r²SCAN gives CaF2 in Fm-3m (ε_biax = -1% in the (111) plane) a theoretical minimum direct band gap of 8.342 eV. In the lab, unstrained CaF2 (fluorite, Fm-3m) shows a smallest direct gap of 11.7 eV (single crystal, Γ15-Γ1 interband transition, above exciton peak, reflection spectra).

PBE gives Mn2FePtZn4 in Pmmm (+1% uniaxial deformation along [100]) a DOS near E_F (about ±0.2 eV) of 0.570 states/eV per atom, a spin polarisation near the Fermi level of -50.79 % and a largest on-site spin moment of 3.548 μ_B.

PBEsol gives Ba2BiTaO6 in C2/m a mean atomic volume of 15.7 A^3/atom.

MACE-MPA-0 (machine-learned potential) gives Mo2W3 in C2/m a mean atomic volume of 15.9 A^3/atom.

SevenNet-0 (machine-learned potential) predicts that Mg3S2Te in P3m1 (remark: without LO-TO splitting) has a highest optical phonon frequency at Γ of 346 1/cm.

PET-OMat-S (machine-learned potential) predicts that Sb2RuFeO6 in R3 has a bulk modulus K of 49 GPa.

PBEsol predicts that galena (PbS) in Fm-3m (remark: doubtful; without LO-TO splitting) has a highest optical phonon frequency at Γ of 62 1/cm. As measured, it has a highest zone-centre phonon of 65 cm⁻¹ (at 300 K).

PET-MAD-S 1.6 (machine-learned potential) gives chalcopyrite GaAlN2 a mean atomic volume of 10.9 A^3/atom.

PET-OMAD-S (machine-learned potential) predicts that Cd3WS6 in Fm-3m (remark: without LO-TO splitting) has a highest optical phonon frequency at Γ of 469 1/cm.

PBEsol predicts that Pb2ZrNbO6 in P4mm (ε_biax = -1.2% in the (001) plane) has a DOS near E_F (about ±0.2 eV) of 0.273 states/eV per atom, an energy difference ΔE with respect to the unstrained lattice of 2.895 meV/atom and an average in-plane stress (tensile positive) of -2.549 GPa.

r²SCAN gives Sr2TiMoO6 in I4/m a theoretical E_gap of 0.00 eV.

LDA gives SiC in Pmm2 (+1.5% biaxial strain in the (100) plane) a DOS near E_F (about ±0.4 eV) of 0.136 states/eV per atom.

LDA predicts that Ga4Se3Te3 in P2/m has a mean atomic volume of 23.8 A^3/atom.

PBEsol gives antiperovskite Ca3SnO a bulk modulus K of 60 GPa.

PET-OMat-S (machine-learned potential) predicts that NiGaSn in I4mm has an enthalpy of formation of -0.03 eV/atom.

LDA predicts that ScInN2 in C2/m (ε_biax = -1% in the (001) plane) (remark: doubtful) has a directionally averaged hole effective mass (harmonic mean) of 0.550 m_e.

PBE predicts that RuNiAl2 in P4/mmm (uniaxially strained by +3.6% along [001], zero transverse strain) has a density of states at the Fermi level of 0.355 states/eV per atom, an average v_F of 5.312 10⁵ m/s and a σ_uniaxial (tensile > 0) of 9.593 GPa.

MEAM (force field) predicts that Mn3Co4 in R-3m (-1% biaxial strain in the (0001) plane) has an energy difference ΔE with respect to the unstrained lattice of 2.207 meV/atom and an average in-plane stress (tensile positive) of -3.165 GPa.

r²SCAN gives PbZn2SeTe2 in Cm a mean atomic volume of 30.8 A^3/atom.

GFN1-xTB (tight binding) gives In2GaN3 in Cm (ε_biax = -0.5% in the (010) plane) a mean atomic volume of 15.6 A^3/atom.

PBEsol gives Ba2ZrGeO6 in Amm2 a S-wave velocity of the polycrystalline material of 3.494 km s⁻¹ and a Debye temperature derived from elastic moduli of 483.7 K.

r2SCANh predicts that HgCdSeTe in Pm has a theoretical E_gap of 0.49 eV.

EAM (force field) predicts that FePd6Au in P4/mmm (+1.5% biaxial strain in the (110) plane, other dimensions held) has an energy difference ΔE with respect to the unstrained lattice of 8.115 meV/atom and an average in-plane stress (tensile positive) of 5.680 GPa.

SevenNet-0 (machine-learned potential) predicts that Cd3HgTe4 in Pm (+3% uniaxial strain along [010], other dimensions held) has an energy difference ΔE with respect to the unstrained lattice of 4.666 meV/atom and a σ_uniaxial (tensile > 0) of 1.325 GPa.